| Formula | Symmetry | Case | experiment | Functional | Remark | Result |
|---|---|---|---|---|---|---|
| PbZrO3 | R-3 | +0.5% uniaxial strain along [0001] | unstrained PbZrO3 (Pbam): volume 14.25 Å³/atom (300 K, diffraction) | DFT-HSE06 | doubtful: it relaxed to a cell whose proportions differ from the given one's by over 8% | V/N 19.1 Å³ per atom |
| C14H12N2S4 | P-1 | - | - | rVV10 | - | V/N 11.0 Å³ per atom |
| InRuCaBaO6 | F-43m | on the lattice of BaCaRuAlO6 | - | rVV10 | - | calculated energy gap 0.33 eV |
| BaAu3Si | P4/nmm | - | - | DFT-HSE06 | - | formation energy -0.55 eV per atom |
| Al2Ga2Lu | I4/mmm | +2% biaxial strain in the (001) plane | - | DFT-HSE06 | - | calculated energy gap 0.00 eV |
| Pb4AtI7 | Cm | - | - | r²SCAN+rVV10 | - | harmonic average of the effective mass of holes over crystal directions 0.878 m0 |
| Ag2Mn | C2/m | - | - | SevenNet-0 (machine-learned potential) | - | V/N 17.0 Å³ per atom |
| Pt3Ag2IrMo2 | Pmm2 | - | - | PET-OMat-S (machine-learned potential) | - | modulus of rigidity (Hill average) 68.08 GPa; Young's modulus (Voigt–Reuss–Hill average) 184.6 GPa; νH 0.356; aggregate compressional wave velocity VP 4.410 km/s; transverse wave speed cT in a polycrystalline solid 2.085 km/s; Debye temperature from elastic constants 278.9 K |
| CoNb7 | Im-3m | - | - | r²SCAN-L | - | total magnetic moment per atom 0.07 μ_B/atom |
| VNbSe4 | Pm | on the lattice of NbMoSe4 | - | PBEsol+SOC | - | calculated energy gap 0.00 eV |
| WPt4Cu3 | I4/mmm | - | - | PET-OMat-S (machine-learned potential) | without LO-TO splitting | maximum zone-center phonon frequency (no LO-TO splitting) 204 cm-1 |
| C26H26Br2N2O3 | P-1 | - | - | HISS+SOC | - | calculated energy gap 1.74 eV |
| CaSr5O6 | C2/m | - | - | rigid-ion Morse (force field) | - | incompressibility 81 GPa |
| Ga5NAs2Sb2 | R3m | - | - | r²SCAN+SOC | doubtful: it includes the strain energy of another functional's geometry | formation energy -0.11 eV per atom |
| SeO2 | P212121 | at 2 GPa | - | HSE06+D3 | - | calculated Eg^dir 4.951 eV |
| N-Nb2O5 | C2/m | - | Nb2O5 (α): electron mass 4 m_e (oxygen-deficient, n-type, Seebeck effect) | DFT-HSE06 | - | average electron effective mass 0.66 m0 |
| Hf5S6Te4 | P3m1 | +1.5% biaxial strain in the (0001) plane | - | r²SCAN+D3(BJ) | doubtful: the gap is so narrow that the bands may be crossed or inverted | calculated energy gap 0.11 eV |
| PbSnPd5 | P4/mmm | - | - | PET-OMAD-S (machine-learned potential) | - | lowest optical-branch frequency at the BZ center (negative for an imaginary mode) 80.51 cm-1 |
| Al6Ba4O12Se | I-43m | - | - | DFT-PBEsol | - | V/N 18.8 Å³ per atom |
| Ga2CoHf | Cmcm | - | - | r²SCAN+SOC | - | D(E) averaged from about 0.2 eV below to about 0.2 eV above EF 0.420 states/eV per atom |
| AlLaP2O6 | R-3m | at 10 GPa | - | r²SCAN+D4 | - | V/N 10.7 Å³ per atom |
| NiHf3C | Cmcm | - | - | PET-OMAD-S (machine-learned potential) | - | incompressibility 154 GPa |
| CuCoWNb | Pmm2 | on the lattice of NbWIrCu | - | HSEsol | - | D(E) averaged from about 0.2 eV below to about 0.2 eV above EF 0.540 states/eV per atom; avg. Fermi velocity vF 4.636 10⁵ m/s |
| C6H6N2O4S | Cc | - | - | rVV10 | doubtful | harmonic average of the effective mass of holes over crystal directions 3.087 m0 |